DFT results

According to PBEsol, MgTi3N (Pm-3m) has an electron-phonon resistivity at 300 K of 31.9 μΩ·cm.
According to r2SCAN, CaAl2Ge2O8 (No. 147) has an E_form of -2.66 eV atom⁻¹.
When PbHfO3 (perovskite, Pbam) is measured, the band gap is 3.4 eV (optical measurement). According to GW (G0W0@r2SCAN), PbHfO3 (Ima2) has a computed E_gap of 2.57 eV.
According to r2SCAN, V4GaSiC2 (No. 187) has a lowest zone-center optical phonon frequency (negative if imaginary) of 114.3 cm-1.
At the PBEsol level, rhombohedral LaAlO3 (R-3c) (remark: without LO-TO splitting) shows a highest Γ-point phonon frequency of 752 cm-1.
At the rVV10 level, LiSnAs (R-3m) shows an average volume per atom of 23.5 Å3/atom.
According to LDA+SOC, ZrV3B8 (P6/mmm) (remark: doubtful: it includes the strain energy of another functional's geometry) has an E_form of -0.84 eV atom⁻¹.
According to r2SCAN+rVV10, TiPtCuZn (No. 119) has a N(E) within ~0.2 eV of EF of 0.704 states/eV per atom and a mean Fermi velocity ⟨vF⟩ of 3.375 10⁵ m/s.
At the r2SCAN level, ordered PbGeSe0.5S0.5Te (No. 6) shows a conduction-band effective mass of 0.34 m0.
According to PBEsol, Sc2Mn2CoNi3 (No. 69) (remark: doubtful: it relaxed to a cell whose proportions differ from the given one's by over 8%) has a lowest zone-center optical phonon frequency (negative if imaginary) of 50.21 cm-1.
At the N12-SX level, YC8 (No. 191) shows a N(E) within ~0.2 eV of EF of 0.133 states/eV per atom.
According to TASK, Ti2CuPd5 (No. 139) (-2.4% biaxial strain in the (001) plane) has a computed E_gap of 0.00 eV.
According to r2SCAN, CuHg2GaS4 (No. 82) has a K0 of 70 GPa.
At the r2SCAN+D3(BJ)-ATM level, CsIrTe2 (No. 164) shows an average volume per atom of 30.8 Å3/atom.
In the lab, ZrPt8 (I4/mmm) shows a = 8.413, c = 3.955 Å (polycrystal, X-ray diffraction at room temperature). According to r2SCAN, ZrPt8 (I4/mmm) has a cell length a of 8.442 angstrom, a c-axis length of 3.970 angstrom, a crystal density of 19.39 g/cm3, an average nearest-neighbour interatomic distance of 2.795 angstrom and an avg. distance from Pt to its 12 NNs of 2.814 angstrom.
According to r2SCAN, K2AuCoO4 (Pm) has a magnetic moment per atom of 0.00 μB/atom.